| Formula | Space group | System | Functional | Remark | Result | experiment |
|---|---|---|---|---|---|---|
| CuAl2-type iron distannide | - | - | DFT-r2SCAN | - | magnetic moment 0.00 μB per atom | - |
| Mn4CrS5 | Cmc2_1 | - | r2SCAN+rVV10 | - | density 3.45 g/cm³; energy above competing phases 79 meV/atom; cohesive energy 4.29 eV/atom | - |
| Cs7Ni2F11 | I4/mmm | - | r2SCAN+U | - | density 4.99 g/cm³; energy above competing phases 22 meV/atom | - |
| CeCrOsO6 | P-31c | - | r2SCAN with spin-orbit coupling in second variation | - | orbital moment of the most magnetic atom in r2SCAN -0.031 μB | - |
| Fe12As5 | R32 | - | DFT-PBE | - | largest atomic moment 2.66 μB; magnetisation 1.28 T; size of the spin polarisation at Fermi level 39 %; lead of parallel spins over the best other order 116 meV per magnetic atom | - |
| Na2TiSbO5F | Pc | - | DFT-r2SCAN | - | volume 11.2 Å³ per atom | - |
| TiTc2O6 | C2/m | - | r2SCAN linear response | - | magnon bandwidth by linear response 291 meV; magnon speed by linear response 112.2 km/s | - |
| Ca2Mn3O8 | C2/m | - | r2SCAN+U+rVV10 | - | volume 11.4 Å³ per atom | volume = 11.53 Å³/atom (diffraction) |
| AgCoF3 | R-3 | - | r2SCAN+U | the magnetic order is undecided | largest atomic moment 2.63 μB; magnetisation 0.50 T; lead of parallel spins over the best other order -0.2 meV per magnetic atom | - |
| ordered Mg0.5Cd0.5Pd | P4/mmm | no spin | DFT-r2SCAN | - | density 8.92 g/cm³; cohesive energy 3.34 eV/atom; states at Fermi level 0.24 per eV per atom | - |
| MnCrTe2 | P-3m1 | - | DFT-r2SCAN | the magnetic order is undecided | largest atomic moment 4.42 μB; magnetisation 0.48 T; size of the spin polarisation at Fermi level 100 %; lead of parallel spins over the best other order -26 meV per magnetic atom | - |
| GdPd3Te6 | R-3 | - | r2SCAN+rVV10 | - | formation energy -0.52 eV per atom | - |